orthorhombic perovskite CaIrO3 (at T = 600 K) was studied in r2SCAN meta-GGA, where its ω at 50% κ_ph accumulation equals 73 1/cm and its ω at 90% κ_ph accumulation equals 203 1/cm.

Within r2SCAN+SOC, 2-MnP4 in P-1 (remark: The undoped crystal's own electrons and holes change the coefficient by 10 μV/K or more up to 10¹⁸ per cm³ at 600 K and up to 10²⁰ at 900 K, and the second set's often at heavier doping and lower temperature too. Those values, of which some even have their sign reversed, hang on the gap, and on giving electrons and holes the same relaxation time. r2SCAN usually makes a gap too narrow. HSE06 gives these bands a gap of 1.52 eV) is found to have an undoped Seebeck coefficient at 300 K of -132 μV/K, an undoped Seebeck coefficient at 600 K of -97 μV/K and an undoped Seebeck coefficient at 900 K of -42 μV/K.

BaIn2P2 in P21/m was studied in r2SCAN+rVV10, where its Ba root mean square displacement (1D RMSD) at 298 K equals 0.109 Å, its In root mean square displacement (1D RMSD) at 298 K equals 0.099 Å and its P root mean square displacement (1D RMSD) at 298 K equals 0.096 Å.

Within r2SCAN+U, B2CoO6Si in R-3 (at T = 300 K) is found to have a 50% quantile of the κ_L-weighted phonon frequency distribution for a 100 nm grain size of 158 1/cm and a 90% quantile of the κ_L-weighted phonon frequency distribution for a 100 nm grain size of 392 1/cm.

Within r2SCAN meta-GGA, BaSrHf2O6 in I-42m is found to have a formation energy from the elements of -3.64 eV/atom.

AlF3 in P4/mbm was studied in r2SCAN meta-GGA, where its volume equals 11.9 Å^3/atom. In the lab, AlF3 (R-3c) shows a volume of 10.90 Å³/atom (diffraction).

Within r2SCAN+rVV10, Cd3Se2Te in Fdd2 (at T = 300 K) is found to have a median mean free path of heat carriers of 110 nm, a median heat-carrier speed of 1.6 km s⁻¹ and a median relaxation time τ of the heat carriers of 66 ps.

Within r2SCAN meta-GGA, Ca2MnN3 in C2/c (at T = 600 K) is found to have a 50% quantile of the κ_L-weighted phonon frequency distribution for a 100 nm grain size of 100 1/cm and a 90% quantile of the κ_L-weighted phonon frequency distribution for a 100 nm grain size of 428 1/cm.

Ba2Bi2O2Te3 in C2/m was studied in r2SCAN+rVV10, where its O rms displacement from equilibrium along a, ⟨u_a²⟩^(1/2), at 298 K equals 0.114 Å, its rms displacement of O along the b axis at 298 K equals 0.111 Å, its root mean square atomic displacement (O, ∥ c, 298 K) equals 0.103 Å, its Te rms displacement from equilibrium along a, ⟨u_a²⟩^(1/2), at 298 K equals 0.116 Å, its rms displacement of Te along the b axis at 298 K equals 0.106 Å and its root mean square atomic displacement (Te, ∥ c, 298 K) equals 0.134 Å.

As2BaSr in P-62m was studied in r2SCAN+rVV10, where its root mean square atomic displacement (Ba, ∥ c, 298 K) equals 0.107 Å, its u_rms of Ba perpendicular to c at 298 K equals 0.102 Å, its root mean square atomic displacement (Sr, ∥ c, 298 K) equals 0.109 Å, its u_rms of Sr perpendicular to c at 298 K equals 0.109 Å, its root mean square atomic displacement (As, ∥ c, 298 K) equals 0.104 Å and its u_rms of As perpendicular to c at 298 K equals 0.114 Å.

Within r2SCAN and r2SCAN+rVV10, BaBi2F12 in P1 is found to have a highest infrared-active longitudinal optical mode frequency of 613 1/cm.

Within r2SCAN meta-GGA, AsDySe in Pnma (at T = 300 K) is found to have a median mean free path of heat carriers of 19 nm, a median heat-carrier speed of 2.0 km s⁻¹ and a median relaxation time τ of the heat carriers of 9.9 ps.

CrSnSbO6 in P42nm was studied in r2SCAN+U, where its formation energy from the elements equals -1.99 eV/atom.

AsSe2 in C2 was studied in r2SCAN+SOC, where its intrinsic S(600 K) along the σ_max axis equals 299 μV/K, its intrinsic S(900 K) along the σ_max axis equals 209 μV/K, its thermoelectric power of the undoped crystal along its second-best conducting axis at 600 K equals 744 μV/K, its thermoelectric power of the undoped crystal along its second-best conducting axis at 900 K equals 485 μV/K, its intrinsic S at T = 600 K along the principal axis with the smallest σ equals -1061 μV/K and its intrinsic S at T = 900 K along the principal axis with the smallest σ equals -748 μV/K.

Within r2SCAN+SOC, n-type conduction in β-O2Pb in P42/mnm (remark: The undoped crystal's own electrons and holes change the coefficient by 10 μV/K or more up to 10²⁰ per cm³ at 300 K, up to 10²⁰ at 600 K and up to 10²⁰ at 900 K, and the second set's often at heavier doping and lower temperature too. Those values hang on the overlap, and on giving electrons and holes the same relaxation time. r2SCAN can close a real gap) is found to have a Seebeck coefficient S at T = 600 K and doping concentration 1e+18 cm⁻³ of -21 μV/K, a Seebeck coefficient S at T = 600 K and doping concentration 1e+19 cm⁻³ of -23 μV/K and a Seebeck coefficient S at T = 600 K and doping concentration 1e+20 cm⁻³ of -36 μV/K.

Within r2SCAN meta-GGA, Cu2PSe4 in I-42m is found to have an electron–phonon coupling constant λ of 0.55, a proportion of the total e-ph coupling strength λ carried by the three lowest-lying branches of 33 %, a superconducting T_c of 1.2 K, a T_c (anisotropic) of 1.4 K, a Tc (McMillan) of 1.5 K and an Allen-Dynes superconducting critical temperature of 1.6 K.

Within r2SCAN meta-GGA, CuS2Sc in P3m1 is found to have a mass-specific isochoric heat capacity at 298 K of 0.524 J/(g K).

Mo2Se4Te2W in P3m1 was studied in HSE06 hybrid DFT, where its high-frequency dielectric constant equals 12.6, its refractive index (RI) equals 3.56, its optical birefringence equals 1.563, its sub-bandgap reflectance equals 0.315 and its electronic polarizability α_e equals 39.1 Å³ per formula unit.

Within r2SCAN+SOC, n-type conduction in Ba3S7Zr2 in I4/mmm (remark: The undoped crystal's own electrons and holes change the coefficient by 10 μV/K or more up to 10¹⁸ per cm³ at 900 K, and the second set's often at heavier doping and lower temperature too. Those values hang on the gap, and on giving electrons and holes the same relaxation time. r2SCAN usually makes a gap too narrow. HSE06 gives these bands a gap of 1.24 eV) is found to have a Seebeck coefficient S at T = 600 K and doping concentration 1e+18 cm⁻³ of -515 μV/K, a Seebeck coefficient S at T = 600 K and doping concentration 1e+19 cm⁻³ of -319 μV/K and a Seebeck coefficient S at T = 600 K and doping concentration 1e+20 cm⁻³ of -135 μV/K.

Y2In2SeS3 in P3m1 was studied in r2SCAN+rVV10 and r2SCAN, where its frequency of the most intense Raman mode equals 201 1/cm, its area percentage of the strongest Raman peak equals 37, its scattering efficiency of the strongest Raman line equals 730 ×10⁻⁹ per cm per sr, its summed Raman efficiency ΣS_i (all peaks) equals 2000 ×10⁻⁹ per cm per sr and its average electronic contribution to the dielectric constant equals 7.92.

Within r2SCAN+U, BiNi2O6Y in R3 is found to have an Y root mean square displacement (1D RMSD) at 0 K of 0.036 Å, a Bi root mean square displacement (1D RMSD) at 0 K of 0.026 Å, a Ni root mean square displacement (1D RMSD) at 0 K of 0.039 Å and an O root mean square displacement (1D RMSD) at 0 K of 0.055 Å.

Within r2SCAN meta-GGA, Mn4P6ON12 in I-43m is found to have a volume of 11.7 Å^3/atom.

Within r2SCAN meta-GGA, B2InNbO6 in Pmn21 (remark: has imaginary modes) is found to have a highest infrared-active longitudinal optical mode frequency of 1521 1/cm.

Ag3AuS2 in I4132 was studied in r2SCAN meta-GGA, where its theoretical band gap equals 0.56 eV.